First-principles data

According to PBEsol, Al₄C₂SSe in I4̄, No. 82 has a calculated minimum vertical band gap of 1.359 eV.
At the r2SCAN level, TiMnGa in I4mm, No. 107 (with the lattice vectors of VMnGa) (remark: doubtful: the gap is so narrow that the bands may be crossed or inverted) shows a calculated minimum vertical band gap of 0.507 eV.
Experimentally, TeO2 (alpha-TeO2 (paratellurite), P41212) has a smallest direct gap of 3.79 eV (powder, diffuse reflectance spectroscopy). According to MN15-L, TeO₂ in C2, No. 5 has a calculated minimum vertical band gap of 3.307 eV.
Experiment gives BP (F-43m) a smallest direct gap of 4.25 eV (film, photo- and electroreflectance). According to HSE06, wurtzite BP (uniaxially strained by +2% along [112̄0]) has a calculated minimum vertical band gap of 3.392 eV.